| crystal | symmetry | case | experimental value | functional | remark | result |
|---|---|---|---|---|---|---|
| zircon-type ZrSiO4 | - | at 10 GPa | ZrSiO4 (zircon, tetragonal, I41/amd) at ambient pressure: highest zone-centre phonon 1008 cm⁻¹ (Raman spectroscopy) | PET-OMAD-S (machine-learned potential) | without LO-TO splitting | highest zone-center phonon 1045 cm-1 |
| NaLi7Se4 | P-43m | - | - | PBEsol | - | formation energy -1.2 eV/atom |